Calculated properties

According to r²SCAN+U, α-MnNaO2 has a total magnetic moment per atom of 0.00 μB/atom.
According to r²SCAN+U, FeCsF3 (C2/c) has a total magnetic moment per atom of 0.27 μB/atom. In experiments on FeCsF3 (6H, P63/mmc), the saturation moment per atom is 0.262 μB.
At the DFT-r2SCAN level, hexagonal GdO3H3 shows a total magnetic moment per atom of 0.00 μB/atom. Measurements on it find a saturation moment per atom of 0.9986 μB (powder, in a saturating field, 2 K, SQUID magnetisation).
According to r²SCAN+U, RuNiBaO6 (C2) has a total magnetic moment per atom of 0.00 μB/atom.
According to DFT-r2SCAN, PdSb2O6 (P42/mnm) has a total magnetic moment per atom of 0.00 μB/atom.
According to r²SCAN+U, BaMgNiF6 (P-31c) has a total magnetic moment per atom of 0.22 μB/atom.
At the r²SCAN+U level, AgFeC2O6 (R-3) shows a total magnetic moment per atom of 0.00 μB/atom.
At the r²SCAN+U level, Mn3Mg2O8 (C2/m) shows a total magnetic moment per atom of 0.00 μB/atom.